Computed values

Calculations on ScCoRhSi2 (space group I-4m2) with GGA-PBEsol yield a mean atomic volume of 14 Å³/atom. Calculations on rhombohedral MgInGaHfO<sub>6</sub> (space group R3) with AK13 yield an average high-frequency dielectric constant of 3.761, an orientationally averaged refractive index in the long-wavelength limit of 1.939 and a n<sub>e</sub> − n<sub>o</sub> of -0.044. With HSE, we obtain for PtRhSi (space group F-43m) a calculated VBM–CBM gap of 0.0 eV. With r²SCAN, we obtain for rhombohedral Na<sub>2</sub>CaGeCl<sub>6</sub> (space group R3) (-2.25% (0001) biaxial strain, out-of-plane dimension fixed) (remark: without LO-TO splitting) a maximum zone-center phonon frequency (no LO-TO splitting) of 252 cm^-1. With PET-MAD-S 1.6 (machine-learned potential), we obtain for tetragonal La<sub>3</sub>RhZn<sub>2</sub> (space group P4/mmm) a mean atomic volume of 25 Å³/atom. With GGA-PBEsol, we obtain for trigonal CuZrSe<sub>2</sub> (space group P-3m1) (at the lattice parameters of LiZrSe<sub>2</sub>) a mean density of states in a window of roughly ±0.2 eV centred on E<sub>F</sub> of 0.463 states/eV per atom, an avg. Fermi velocity v<sub>F</sub> of 4.583 10⁵ m/s, a direction-averaged Drude plasma frequency of 4.000 eV, an ab-plane unscreened plasma frequency of 4.654 eV, a ħω_p,c of 2.167 eV and a directionally averaged resistivity–mean free path product of 16.54 10⁻¹⁶ Ω m². Calculations on trigonal MgHg<sub>5</sub>Se<sub>4</sub>Te<sub>2</sub> (space group P31m) with PET-OMat-S+D3(BJ) (machine-learned potential) yield a formation energy per atom of -0.3 eV per atom. With HSE, we obtain for hexagonal CaZnSn (space group P6<sub>3</sub>/mmc) a mean atomic volume of 25 Å³/atom. When CaZnSn (P63mc) is measured, the volume is 23.86 Å³/atom (diffraction). Calculations on La3CuSiSe7 (space group P63) with r²SCAN yield a formation energy per atom of -1.7 eV per atom. With SevenNet-0+D3(BJ) (machine-learned potential), we obtain for hexagonal CaAgSb (space group P6<sub>3</sub>mc) a formation energy per atom of -0.7 eV per atom. With r²SCAN, we obtain for monoclinic Ca<sub>4</sub>Pd<sub>4</sub>MgZn (space group C2/m) an average distance from the Mg site to its 4 nearest neighbors of 2.658 Å. Calculations on tetragonal YTiSe (space group P4/nmm) with HSE yield a magnetic moment per atom of 0.3 μB per atom. With PET-OMat-S+D3(BJ) (machine-learned potential), we obtain for CsBrF6 (space group R-3m) (+2.25% biaxial strain in the (11-20) plane) a softest optical mode frequency at q = 0 (negative if unstable) of 23.00 cm^-1. Calculations on tetragonal V<sub>4</sub>MoC<sub>4</sub> (space group I4/m) with GFN1-xTB (tight binding) (remark: without LO-TO splitting) yield a maximum zone-center phonon frequency (no LO-TO splitting) of 604 cm^-1. With SevenNet-0 (machine-learned potential), we obtain for monoclinic Zr<sub>2</sub>Nb<sub>2</sub>CN (space group P2/m) a bulk modulus K of 166 GPa. With r²SCAN, we obtain for monoclinic K<sub>5</sub>CuO<sub>4</sub> (space group C2/m) an average electron effective mass of 5.24 mₑ.